Computed values

Formula; Symmetry; Case; Theory; Average volume per atom [Å³ per atom]; observed
CoNi5; P-6m2, hexagonal; -; DFT-r2SCAN; 11; -
Y2Cu2In; Immm; -; DFT-HSE06; 21; -
NbSiTi; I4/mmm, tetragonal; -; DFT-r2SCAN; 16; -
marcasite ferrous disulfide; -; -0.75% biaxial strain in the (001) plane; WC; 13; unstrained FeS2 (Pnnm): volume = 13.61 Å³/atom (diffraction)
La2O2Se; P-3m1; at 2 GPa; DFT-PBEsol; 20; La2O2Se (P-3m1) at ambient pressure: volume = 20.44 Å³/atom (diffraction)
GeMgO6Sc2; P-3m1, trigonal; +0.8% biaxial strain in the (0001) plane; DFT-PBEsol; 12; -
Ge2MoTi3; P-3m1, trigonal; -; PET-OMat-S (machine-learned potential); 16; -
AuBrClINa4; P2/m, monoclinic; -0.8% uniaxial strain along [001]; DFT-r2SCAN; 27; -
Ge4ScZr; F-43m, cubic; -; r²SCAN-L; 19; -
CoW; Pmma, orthorhombic; +1.5% biaxial strain in the (001) plane; r²SCAN+rVV10; 13; -
AsLaRh; I4_1md, tetragonal; -1.5% biaxial strain in the (001) plane; DFT-r2SCAN; 22; unstrained AsLaRh (I41md): volume = 21.84 Å³/atom (diffraction)
BiO12Y6; R-3, rhombohedral; -2.4% uniaxial strain along [0001]; r²SCAN+SOC; 14; -